With DFT-PBEsol, we obtain for Ba6Pd5O15 [R32] a volume per atom of 14.9 Å3/atom.

With r²SCAN+D3(BJ), we obtain for C22H14N2O2S [C2/c] (+1.6% biaxial strain in the (100) plane) a volume per atom of 10.5 Å3/atom. Measurements on unstrained C22H14N2O2S (C2/c) find a volume of 10.67 Å³/atom (293 K, diffraction).

With DFT-PBEsol, we obtain for FeCo2Ge4 [C2/m] (under biaxial strain of +0.8% in the (001) plane) a volume per atom of 14.3 Å3/atom.

With PET-OMat-S (machine-learned potential), we obtain for NbAu [P4/mmm] (under biaxial strain of -1% in the (001) plane) a volume per atom of 17.6 Å3/atom.

With PET-MAD-S 1.6 (machine-learned potential), we obtain for YScAu2Pb2 [P3m1] a volume per atom of 23.8 Å3/atom.

With DFT (LDA), we obtain for NaCl-type SnS a volume per atom of 23.1 Å3/atom. When it is measured, the volume is 24.39 Å³/atom (diffraction).

With DFT-r2SCAN, we obtain for SnSi5C3Ge3 [P3m1] a volume per atom of 15.7 Å3/atom.

With MACE-MPA-0 (machine-learned potential), we obtain for CsMgP [P4/nmm] a volume per atom of 30.0 Å3/atom.